Computed values

1. LiMnAlF6 in P321: PBE+U volume 11.3 Å³/atom
2. Y2NiTiO6 in P4/mmm: DFT-PBE (remark: not the ground state) volume 11.3 Å³/atom
3. rock salt titanium(IV) carbide: DFT-PBE volume 10.2 Å³/atom [measured: volume = 10.13 Å³/atom (diffraction)]
4. C5Si in No. 156: DFT-r2SCAN volume 7.2 Å³/atom
5. HfO8Sn3 in No. 47, under an applied pressure of 1.5 GPa: DFT-PBEsol volume 10.8 Å³/atom
6. N3NbTi2 in No. 164, +0.8% (0001) biaxial strain: DFT-PBEsol volume 9.8 Å³/atom
7. AlHf2LiO6 in No. 123: DFT-r2SCAN volume 12.8 Å³/atom
8. ordered In0.2Ga0.8As in No. 119, -2% (110) biaxial strain: DFT-PBEsol volume 23.2 Å³/atom
9. ordered Cd0.2Zn0.8Te in No. 119, +0.5% (001) biaxial strain: bond-order (force field) volume 28.7 Å³/atom
10. ordered Al0.5Ga0.5N in No. 38: PBE+D3(BJ) volume 12.5 Å³/atom
11. tetragonal barium metatitanate in No. 99, +0.5% (100) biaxial strain: rigid-ion Morse (force field) (remark: doubtful) volume 12.9 Å³/atom [measured: unstrained BaTiO3 (P4mm): volume = 12.81 Å³/atom (298 K, diffraction)]
12. B1 rubidium fluoride: DFT-PBEsol volume 22.3 Å³/atom [measured: volume = 22.43 Å³/atom (diffraction)]